First-principles data

formula  space group  case  method  result  experiment
Sr4In2N  I41/amd  -  r2SCAN+rVV10  particle elongation (Gibbs–Wulff construction) 1.13; degree of flatness of the equilibrium particle shape 1; Wulff area ratio A_{hkl}/A_total for the dominant form 30 %; average surface energy γ_avg of the Wulff particle 0.749 J/m²; E_f of a 5 nm nanoparticle -0.497 eV atom⁻¹; degree of sphericity of the equilibrium crystal habit 0.96  -
V2Si4O11  P-1  -  r2SCAN+U  mean atomic volume 11.5 A^3/atom  -
AgAlTeSe  I212121  neutral Se vacancy, Se-rich  r2SCAN+rVV10  formation energy 2.77 eV  -
Rh3Pt  I4/mmm  (112) surface  DFT-r2SCAN  DFT-r2SCAN adsorption energy of atomic hydrogen -0.629 eV; E_ads of CO (r2SCAN) -2.11 eV; E_ads(H) − E_ads(CO) (r²SCAN) 1.48 eV  -
In5Bi2Te(111) slab  Cm  -  RPBE  surface energy 0.17 J/m²  -
cobalt metasilicate orthopyroxene  -  -  DFT-HSE06  calculated minimum direct band gap 4.34 eV; density 4.16 g cm⁻³; signed distance to the hull of all other phases (positive above) 16 meV atom⁻¹  density 4.222 g/cm³ (orthopyroxene)
Ba2CuScO4  P4/mmm  -  r2SCAN+U  particle elongation (Gibbs–Wulff construction) 1.19; degree of flatness of the equilibrium particle shape 1; Wulff area ratio A_{hkl}/A_total for the dominant form 46 %; average surface energy γ_avg of the Wulff particle 0.94 J/m²; E_f of a 5 nm nanoparticle -2.745 eV atom⁻¹; degree of sphericity of the equilibrium crystal habit 0.95  -
Rb2Pd3S4  Fddd  -  r2SCAN+rVV10  calculated band gap E_g 1.44 eV  -
Gd2Hg  I4/mmm  -  DFT-r2SCAN  total magnetic moment per atom 5.38 μB/atom  -
Sc3SnN2(10-12) slab  P63/mmc  -  DFT-r2SCAN  surface energy 1.48 J/m²  -
Hg2NpO4  C2/c  -  r2SCAN+rVV10  calculated band gap E_g 1.44 eV  -
CdAu2SnTe2Se2  C2  -  r2SCAN+rVV10  electron effective mass in the lightest direction 0.40 m₀; maximum directional electron effective mass 1.47 m₀; energy separation to the next conduction band at the CBM 1.03 eV; minimum CB to CB+1 separation ΔE_min around the CBM 0.87 eV; abs(E_c↑ − E_c↓) 0.00 eV; lowest hole effective mass in any crystal direction 0.43 m₀  -
Ta2MoS6  Cm  -  optB86b-vdW  exfoliation energy 27.9 meV Å⁻²  -
CaGeN2  R-3m  -  DFT-r2SCAN  calculated band gap E_g 2.28 eV  -
Ti5Te4  I4/m  -  r2SCAN+rVV10  compression modulus 35 GPa  -
Ca3Hg  Pnma  -  r2SCAN+rVV10  density 3.86 g cm⁻³; signed distance to the hull of all other phases (positive above) -7 meV atom⁻¹; cohesive energy 2.19 eV atom⁻¹; density of states at the Fermi energy 0.48 per eV per atom  -
Ca4Zr3NbV8O32  I-42m  -  DFT-r2SCAN  largest site-resolved magnetic moment 0.38 Bohr magnetons; saturation magnetic polarisation J_s 0.00 T; magnetic energy difference ΔE = E_other − E_FM (lowest-energy other order) -3 meV per magnetic atom  -
CuW7(P2O7)8  P-1  -  r2SCAN+U  compression modulus 60 GPa  -
ordered CdSe0.2S0.8  Cmc21  -  HSE06+D3  formation energy from the elements -0.73 eV atom⁻¹  -
HgInPSe  R3m  -  evGW0  calculated band gap E_g 0.57 eV  -
Sr8Y3Cu8CrNb4O32  Cm  -  r2SCAN+U  density 5.81 g cm⁻³  -
La4Pd3Sn  Pmm2  -  r2SCAN+rVV10  compression modulus 68 GPa  -
Sc5Co2Ir  I4/mcm  (103) surface  DFT-r2SCAN  WF 3.43 eV  -
Mn2Ga3  P4/m  (121) surface  DFT-r2SCAN  surface energy 0.89 J/m²  -
Zr6In2N  Fm-3m  (311) surface  DFT-r2SCAN  surface energy 1.75 J/m²  -
Cu2SeBr  I-42d  -  HSE06+D3  formation energy from the elements -0.16 eV atom⁻¹  -
CaPb3Te4  Cmmm  -  DFT-r2SCAN  formation energy from the elements -0.85 eV atom⁻¹  -
gadolinium oxytelluride (Gd2O2Te)  I4/mmm  -  DFT-r2SCAN  mean atomic volume 19.8 A^3/atom  volume 19.67 Å³/atom (diffraction)
Ca3GaAs3  Pnma  -  r2SCAN+rVV10  mean atomic volume 24.2 A^3/atom  -
GeTaTe6  C2/m  -  r2SCAN+rVV10  formation energy from the elements -0.19 eV atom⁻¹  -
thallium pentaphosphide (TlP5)  Pmc21  -  DFT-r2SCAN  mean atomic volume 23.8 A^3/atom  volume 22.60 Å³/atom (diffraction)
AgPd2Se3  P-3m1  -  DFT-r2SCAN  formation energy from the elements -0.32 eV atom⁻¹  -